Al2Se2Te (I41md) / DFT-PBEsol (remark: doubtful) / m_e* 0.38 m_e
chalcopyrite magnesium silicon phosphide (I-42d) / hybrid DFT (HSE06) / atomic volume 20.7 Å³/atom [experiment: volume 20.65 Å³/atom (diffraction)]
ScNb2Mn3 (P4/mmm) / hybrid DFT (HSE06) / formation energy from the elements 0.14 eV per atom
CdZnSnSe4 (I-4), +1% biaxial strain parallel to (001) / DFT (r2SCAN) (remark: without LO-TO splitting) / highest Γ-point phonon frequency 239 cm-1